Compound & Symmetry & System & Theory & Remark & Result & lab value \\
\hline
trigonal PtCu & P3m1 & biaxial ε∥ = +2.25%, (0001) plane & r²SCAN & - & lattice constant a 2.767 Å; lattice constant c 12.66 Å; density 15.34 g/cm³; mean distance to the nearest neighbour 2.579 Å; shortest distance from Pt to its first shell of neighbours 2.619 Å; longest distance from Pt to its first shell of neighbours 2.877 Å & unstrained PtCu (hongshiite, R-3m): density = 15.63 g/cm³ \\
rhombohedral BiGaSeTe2 & R3m & - & PBE+D3(BJ) & doubtful: the cell is unstable against strain in DFT & elastic constant C11 18.58 GPa; elastic constant C12 80.12 GPa; elastic constant C13 24.22 GPa; elastic constant C33 43.76 GPa; elastic constant C44 -21.13 GPa & - \\
rhombohedral ordered CdSe0.25Te0.75 & R3m & biaxial ε∥ = +2%, (10-10) plane & PBEsol & - & lattice constant a 4.478 Å; lattice constant c 45.13 Å; density 5.681 g/cm³; mean distance to the nearest neighbour 2.756 Å; shortest distance from Cd to its first shell of neighbours 2.661 Å; longest distance from Cd to its first shell of neighbours 2.843 Å & - \\
zinc-blende GaSb & F-43m & - & MACE-MPA-0+D3(BJ) (machine-learned potential) & - & volume 29 Å³/atom & - \\
beta-beryllium monoxide & - & - & GW (G0W0@PBE) & - & calculated band gap 9.8 eV & BeO (P63mc): band gap = 10.5 eV (300 K, average over anisotropy) \\
cubic strontium tin oxide & - & P = 10 GPa & PET-OMat-S (machine-learned potential) & - & volume 13 Å³/atom & SrSnO3 (Pnma) at ambient pressure: volume = 13.07 Å³/atom (diffraction) \\
trigonal ordered MoS1.5Se0.5 & P3m1 & ε_[0001] = -1%, uniaxial & GFN1-xTB (tight binding) & doubtful: it relaxed to a cell whose proportions differ from the given one's by over 8% & mean electron effective mass 0.81 m_e & - \\
monoclinic Mn4Ir3RhSi4 & Pm & ε_[010] = -2.4%, uniaxial & LAK & - & net magnetic moment 1.3 μB/atom & - \\
orthorhombic CoNiB2 & Amm2 & biaxial ε∥ = -3%, (001) plane & PBEsol & - & longest distance from B to its first shell of neighbours 2.137 Å & - \\
rhombohedral ordered ScIn0.5Ga0.5O3 & R3 & - & HSE03 & - & calculated band gap 4.7 eV & - \\
SiS2-type beryllium dichloride & - & ε_[001] = +1.5%, uniaxial & TPSS & - & calculated band gap 6.9 eV & - \\
B20 manganese silicide & P213 & ε_[111] = +0.8%, uniaxial & PBE & - & density of states within about 0.2 eV of the Fermi level 0.652 states/eV per atom; spin polarisation near the Fermi level -37.60 %; largest spin moment on one atom 0.935 μB & unstrained MnSi (cubic B20, P213): ordered moment = 0.4 μB (for Mn, helimagnetic ordered state) \\
orthorhombic iron digermanide (FeGe2) & Fmmm & - & PBE & - & volume 14 Å³/atom & - \\
trigonal ordered Hf0.5Zr0.5SSe & P3m1 & - & PBE+D3(BJ) & - & lattice constant a 3.671 Å; lattice constant c 11.80 Å; density 5.931 g/cm³; mean distance to the nearest neighbour 2.589 Å & - \\
trigonal ordered Sn0.125Si0.375Ge0.5 & P3m1 & strained +3% in shear between [0001] and [1-100] & LDA & - & mean distance to the nearest neighbour 2.410 Å; shortest distance from Sn to its first shell of neighbours 2.522 Å; longest distance from Sn to its first shell of neighbours 2.575 Å & - \\
Cd4SSeTe2 & P3m1 & +1.5% biaxial strain in the (0001) plane & Stillinger-Weber (force field) & - & energy relative to the unstrained cell 3.961 meV/atom; mean in-plane stress, positive in tension 1.401 GPa & - \\
orthorhombic TaNb5P6 & Pmm2 & - & TPSS & doubtful: it includes the strain energy of another functional's geometry & formation energy -1.0 eV/atom & - \\
zinc-blende Si0.5Ge0.5 & - & - & Tersoff (force field) & - & shear modulus (Hill average) 56.96 GPa; Young's modulus (Hill average) 140.1 GPa; energy relative to the P3m1 structure -1.67 meV/atom; Poisson's ratio (Hill average) 0.230; Vickers hardness (empirical estimate) 8.601 GPa; longitudinal speed of sound in a polycrystal 6.424 km/s & - \\
Ba3ZrTi2Se9 & P4mm & - & r²SCAN & - & formation energy -1.7 eV/atom & - \\
tetragonal SiIn & I-4m2 & P = 2 GPa & PET-OMat-S (machine-learned potential) & - & volume 21 Å³/atom & - \\
trigonal ZnSiBi2 & P3m1 & lattice fixed to that of ZnSiSb2 & PBE & - & density of states within about 0.2 eV of the Fermi level 0.308 states/eV per atom; mean Fermi velocity 4.645 10⁵ m/s & - \\
Cs3CuO & P63/mmc & -1% uniaxial strain along [1-100] & PBEsol & doubtful & uniaxial stress, positive in tension -0.144 GPa & - \\
tetragonal Na6AsPSe8 & P-4 & biaxial ε∥ = +0.75%, (001) plane & PBE & - & volume 26 Å³/atom & - \\
monoclinic Ge2Si5C5 & Cm & - & SevenNet-0 (machine-learned potential) & - & lowest optical phonon at the zone centre (negative if imaginary) -57.52 cm⁻¹ & - \\